First-principles data

SnBiSbSe4 [R3m] by r2SCAN+rVV10 (remark: doubtful: it includes the strain energy of another functional's geometry) -> formation energy from the elements -0.38 eV atom⁻¹
W2Mo2S5Te3 [Cm], sheet, 1 layer by DFT (PBE) (remark: doubtful: it includes the strain energy of another functional's geometry) -> formation energy from the elements -0.60 eV atom⁻¹
Y2Sc3N5 [I4/mmm] by MACE-MPA-0 (machine-learned potential) -> formation energy from the elements -1.81 eV atom⁻¹
BaCuCoAs2 [I-4m2] by PET-OMat-S (machine-learned potential) -> formation energy from the elements -0.50 eV atom⁻¹
GeBi2Se2Te2 [R3m], two-dimensional structure, 1-layer by rev-vdW-DF2 -> formation energy from the elements -0.21 eV atom⁻¹
marcasite FeTe2 [Pnnm] by DFT-LDA -> formation energy from the elements -0.16 eV atom⁻¹; vs lab value: formation enthalpy -17.3 kcal/mol (ε, 298 K)
B2TaNbO8 [I-4m2] by SCAN (remark: doubtful: it includes the strain energy of another functional's geometry) -> formation energy from the elements -2.92 eV atom⁻¹
CdCl2 [R-3m], sheet, 1 layer by DFT-LDA -> formation energy from the elements -1.27 eV atom⁻¹
SnPbO2, two-dimensional structure by MACE-MPA-0 (machine-learned potential) -> formation energy from the elements -1.34 eV atom⁻¹
SrZrO3 [Imma] by optB86b-vdW (remark: doubtful: it includes the strain energy of another functional's geometry) -> formation energy from the elements -3.57 eV atom⁻¹; vs lab value: SrZrO3 (Pnma): formation enthalpy -1767.3 kJ/mol (298 K)
Rh2Al9 [P21/c] by DFT-LDA (remark: doubtful: it includes the strain energy of another functional's geometry) -> formation energy from the elements -0.51 eV atom⁻¹
Cs2LiGaH4F2 [C2/m] by r2SCAN meta-GGA -> formation energy from the elements -1.22 eV atom⁻¹
layered lithium cobalt dioxide [R-3m] by RPBE -> formation energy from the elements -1.37 eV atom⁻¹; vs lab value: formation enthalpy -678.1 kJ/mol (powder, 298 K, high-temperature oxide melt drop solution calorimetry)
Ba2SrZrTi2O9 [P-3m1] by DFT (PBE) (remark: doubtful: it includes the strain energy of another functional's geometry) -> formation energy from the elements -3.13 eV atom⁻¹
zirconium(IV) telluride [P-3m1], two-dimensional structure, 1-layer by PBE+D3(BJ) -> formation energy from the elements -0.74 eV atom⁻¹
In4TeSe2S [Pm] by PBE+D3(BJ) -> formation energy from the elements -0.44 eV atom⁻¹
Sn3V2O8 [C2] by rev-vdW-DF2 -> formation energy from the elements -2.05 eV atom⁻¹
Sr4HfZrSn2O12 [I4/m] by DFT (PBEsol) -> formation energy from the elements -2.90 eV atom⁻¹
TiAl2GaO6 [R3] by r2SCAN meta-GGA (remark: doubtful: it includes the strain energy of another functional's geometry) -> formation energy from the elements -2.92 eV atom⁻¹
Al3PAs2 [P3m1] by PBE+D3 (remark: doubtful: it includes the strain energy of another functional's geometry) -> formation energy from the elements -0.53 eV atom⁻¹
Sr2HfZrO6 [P2_1/c] by MACE-MPA-0 (machine-learned potential) -> formation energy from the elements -3.48 eV atom⁻¹
Nb4W2Ta3Mo [Amm2] by DFT (PBE) -> formation energy from the elements -0.05 eV atom⁻¹
AlIn3Ga2P2Sb4 [C2] by r2SCAN meta-GGA -> formation energy from the elements -0.27 eV atom⁻¹
RuCoSi4 [C2/m] by DFT (PBE) (remark: doubtful: it includes the strain energy of another functional's geometry) -> formation energy from the elements -0.34 eV atom⁻¹
In4Al2N4AsP [Cm] by DFT-LDA -> formation energy from the elements -0.37 eV atom⁻¹
HfZrSe2Te2 [P2/m], two-dimensional structure, 1-layer by SevenNet-0 (machine-learned potential) (remark: doubtful: it includes the strain energy of another functional's geometry) -> formation energy from the elements -1.09 eV atom⁻¹
Y4TaSbNb2O16 [C2] by DFT (PBEsol) -> formation energy from the elements -3.11 eV atom⁻¹
Y3ICl2, two-dimensional structure by r2SCAN meta-GGA -> formation energy from the elements -1.52 eV atom⁻¹
Ga4PAs2Sb [P-42m] by DFT (PBE) -> formation energy from the elements -0.28 eV atom⁻¹
sodium lanthanum oxide [I4_1/amd] by DFT (PBE) -> formation energy from the elements -2.62 eV atom⁻¹
MgSnSi2O6 [C2/c] by r2SCAN+D3(BJ) (remark: doubtful: it includes the strain energy of another functional's geometry) -> formation energy from the elements -2.73 eV atom⁻¹
gamma-molybdenum monocarbide by DFT (PBEsol) -> formation energy from the elements -0.23 eV atom⁻¹; vs lab value: formation enthalpy -8.4 kJ/mol (simple hexagonal, 298 K)